Formula & Space group & System & Functional & Remark & Result & measured \\
\hline
AlIn₂TeSe₂ & No. 8 & - & rev-vdW-DF2 & - & m_e* 0.10 m0 & - \\
Y₂LaMg₅ & No. 139 & - & PET-OMAD-S (machine-learned potential) & - & formation energy -0.08 eV per atom & - \\
BiBaSe₃ & No. 2 & S_Se center (5-fold site), 1 in 18 & HSE & - & computed widest band gap in the vicinity of the Fermi level 1.480 eV; computed energy gap between occupied and unoccupied states 1.480 eV & undoped BiBaSe3 (orthorhombic BiBaSe3 type, P212121): band gap 0.9 eV (powder, 300 K, diffuse reflectance) \\
Be2Ge2PAs3 & C2 & - & r²SCAN & - & mean atomic volume 19.2 Å^3/atom & - \\
Ni₃Pt₅Co₂ & No. 12 & - & GGA-PBEsol & without LO-TO splitting & highest Γ-point phonon frequency 245 cm⁻¹ & - \\
Y₅SiSe₅ & No. 12 & - & OFR2 & - & computed energy gap 0.00 eV & - \\
Pt₂Co₄TaTi & No. 25 & Co_Pt× center (next to 6 Co, 2 Pt and 4 Ta), 32-atom cell & r2SCAN+rVV10 & doubtful & density of electronic states g(E) within roughly 0.4 eV on either side of the Fermi level 0.473 states/eV per atom; spin polarization near the Fermi level -73.19 %; net spin magnetic moment per cell 12.04 μB; highest spin magnetic moment among all atomic sites 1.642 μB & - \\
TaRhCu4 & F-43m & - & optB86b-vdW & - & formation energy -0.12 eV per atom & - \\
magnesium tin nitride (MgSnN₂) & No. 122 & (110)-oriented surface, 6.8 Å film & r²SCAN & - & ionization potential 5.30 eV & - \\
Mg₆S₅Se & No. 12 & Te_Se center, 1 in 6 & SCAN+rVV10 & - & computed widest band gap in the vicinity of the Fermi level 2.912 eV; computed energy gap between occupied and unoccupied states 2.912 eV & - \\
Ga₆YCa₂ & No. 191 & - & DFT-LDA & - & mean atomic volume 19.9 Å^3/atom & - \\
HgAg₇Sc₂Y₂ & No. 1 & - & r²SCAN & doubtful: it includes the strain energy of another functional's geometry & mixing energy relative to YScAg₄ and YScHg₄ in the C2/m structure -14.65 meV/atom & - \\
ordered TaSnS₃.₅Se₀.₅ & No. 156 & As_S center (site 1 of 7), 1 in 28 & optB88-vdW & doubtful: it includes the strain energy of another functional's geometry & substitution energy 1.77 eV & - \\
RuCaBa₂O₆ & No. 225 & - & MACE-MPA-0 (machine-learned potential) & not the ground state & minimum optical phonon frequency ω_min at the Γ point (imaginary modes negative) -48.98 cm⁻¹ & - \\
Au3In & Pm-3m & neutral N interstitial, 32-atom cell & r²SCAN & - & density of electronic states g(E) within roughly 0.4 eV on either side of the Fermi level 0.322 states/eV per atom & - \\
ZrPdSn & Pnma & - & HSE & doubtful: it includes the strain energy of another functional's geometry & formation energy -0.82 eV per atom & - \\
In₈IrLa₂ & No. 123 & Inᵢ× center, 33-atom cell & GGA-PBEsol & - & density of electronic states g(E) within roughly 0.4 eV on either side of the Fermi level 0.408 states/eV per atom & - \\
hexagonal C40 titanium disilicide & - & (112̄0)-oriented surface, 8.6 Å film & r²SCAN & - & average distance from each atom to its closest neighbor 2.521 Å; slab thickness between the outermost nuclei 7.018 Å; shortest interatomic contact 2.471 Å & - \\
RbHg2F5 & Immm & Cu substituting for Hg, 1 in 10 & DFT-LDA & - & net spin magnetic moment per cell 1 μB; highest spin magnetic moment among all atomic sites 0.640 μB & - \\
Sc₈As₃Te₃Se & No. 166 & - & r²SCAN & - & cell length a 7.865 Å; c-axis lattice parameter 19.80 Å & - \\
ordered Sc₂PSe₀.₂₅S₀.₇₅ & No. 42 & - & r²SCAN & - & mean nearest-neighbour (NN) distance of sulfur for a coordination number of 6 2.679 Å & - \\
AuRbCsP & No. 38 & V_Au× center, 32-atom cell & SCAN+rVV10 & doubtful: the moment doesn't fit the electron count, so bands are partly filled on this k-mesh & net spin magnetic moment per cell 0.791 μB; highest spin magnetic moment among all atomic sites 0.121 μB & - \\
Zn₄Pt₄La₃ & No. 12 & Ni_Zn center, 1 in 12 & HSEsol & - & density of electronic states g(E) within roughly 0.4 eV on either side of the Fermi level 0.417 states/eV per atom & - \\
AlCo₂Ta & No. 225 & Ir_Co center, 1 in 16 & MACE-MPA-0 (machine-learned potential) & - & substitution energy -0.42 eV & - \\